We ran r2SCAN+rVV10 on the Rb2Te5 (001) surface in C2/m (5.1 Å thick film) and found that its computed direct gap Eg,dir is 1.075 eV.
When HgPb2Br4 in C2/m is calculated with hybrid DFT (HSE06), the computed direct gap Eg,dir is 2.079 eV.
When the CdGa4Bi4S (010) surface in R3m (4.4 Å thick film) is calculated with r2SCAN+D4, the computed direct gap Eg,dir is 1.455 eV.
When the BaTiF6 (11-20) surface in R-3m (14.8 Å thick film) is calculated with vdW-DF3-opt2, the computed direct gap Eg,dir is 4.619 eV.
We ran r2SCAN+SOC on the (11-20) surface of Ca2AgAuAs2 in P-6m2 (8.8 Å film) and found that its computed direct gap Eg,dir is 0.780 eV.
When the SrZnOTe (11-20) surface in P63mc (4.2 Å thick film) is calculated with HISS, the computed direct gap Eg,dir is 3.932 eV.
We ran HISS+SOC on ScTaO4 in P2/m and found that its computed direct gap Eg,dir is 5.834 eV and its median of the optical transition energies is 10.56 eV.
When InBN2 in I-42d is calculated with DFT-LDA, the computed direct gap Eg,dir is 1.950 eV.
We ran hybrid DFT (HSE06) on the Sr2ZnPAs (100) surface in Cmc21 (4.2 Å thick film) and found that its computed direct gap Eg,dir is 0.855 eV.
When a sheet of TeSe2 in C2 (2 layers) is calculated with HISS, the computed direct gap Eg,dir is 2.615 eV and the hole eff. mass (directional harmonic avg.) is 0.665 m0.
When MgGaAs in C2 is calculated with hybrid DFT (HSE06) (remark: doubtful), the computed direct gap Eg,dir is 0.734 eV.
We ran HSEsol on Cs2PbF6 in P-3m1 and found that its computed direct gap Eg,dir is 5.885 eV.
When Na2Li2CaBi2 in R-3m is calculated with HSE12, the computed direct gap Eg,dir is 1.123 eV.
We ran hybrid DFT (HSE06) on WMoSTe3 in P21/m and found that its computed direct gap Eg,dir is 1.377 eV and its median of the optical transition energies is 3.857 eV.
When the SrZn2F6 (010) surface in C2/m (8.0 Å thick film) is calculated with hybrid DFT (HSE06), the computed direct gap Eg,dir is 6.867 eV.
We ran hybrid DFT (HSE06) on the Sr5Sn2 (001) surface in C2/c (8.4 Å thick film) and found that its computed direct gap Eg,dir is 0.315 eV.
When Cs2HgClBr3 in Immm is calculated with HISS+SOC, the computed direct gap Eg,dir is 3.646 eV.
When CdI2 (P63mc) is measured, the smallest direct gap is 3.8 eV (at an unstated temperature, by optical reflectivity, on a single crystal). We ran HISS on a sheet of CdI2 in R-3m (4 layers) and found that its computed direct gap Eg,dir is 3.876 eV and its hole eff. mass (directional harmonic avg.) is 0.838 m0.
We ran hybrid DFT (HSE06) on the KMnO4 (001) surface in Pnma (3.7 Å thick film) and found that its computed direct gap Eg,dir is 3.783 eV.
When the (100) surface of CsAgCl2 in P4/nmm (7.4 Å film) is calculated with HSEsol, the computed direct gap Eg,dir is 4.047 eV.
We ran HISS+SOC on a two-dimensional crystal of HfZr3Se8 in R-3m (3 monolayers) and found that its computed direct gap Eg,dir is 1.107 eV and its hole eff. mass (directional harmonic avg.) is 0.186 m0.
We ran HISS on a sheet of ZrSn2S2Se4 in C2/m (1 layer) and found that its computed direct gap Eg,dir is 1.897 eV.
When Zn3SeTe2 in P63mc is calculated with HSE12, the computed direct gap Eg,dir is 1.823 eV.
In the lab, PdPS (Pbcn) shows a band gap of 1.4 eV (single crystal, 300 to 450 K, thermal gap, twice the activation energy, resistivity vs temperature). When PdPS in Pbcn is calculated with HISS, the computed direct gap Eg,dir is 2.717 eV.
We ran hybrid DFT (HSE06) on the (010) surface of SrCa5Se6 in C2/m (12.6 Å film) and found that its computed direct gap Eg,dir is 2.798 eV.
We ran DFT (PBEsol) on the AgMnO4 (010) surface in P21/c (4.2 Å thick film) and found that its computed direct gap Eg,dir is 1.317 eV.
When a two-dimensional crystal of Bi2O2BrI in P4mm (2 monolayers) is calculated with HSE06+D3(BJ), the computed direct gap Eg,dir is 2.817 eV and the hole eff. mass (directional harmonic avg.) is 0.444 m0.
We ran hybrid DFT (HSE06) on the CsKPdH4 (100) surface in I-4m2 (12.1 Å thick film) and found that its computed direct gap Eg,dir is 3.847 eV.
When AcOCl in P4/nmm is calculated with hybrid DFT (HSE06), the computed direct gap Eg,dir is 5.904 eV.
We ran SCAN+rVV10 on a (110) surface slab of RbScO2 (film thickness ~10 Å, plane indexed on the ordered lattice, Cs replacing the outermost Rb atoms) and found that its computed direct gap Eg,dir is 2.991 eV.
We ran DFT (PBEsol) on the BaLaNO (100) surface in Pca21 (11.1 Å thick film) and found that its computed direct gap Eg,dir is 0.773 eV.
We ran DFT (r2SCAN) on the NaMoO3F (010) surface in P21/m (3.7 Å thick film) and found that its computed direct gap Eg,dir is 4.181 eV.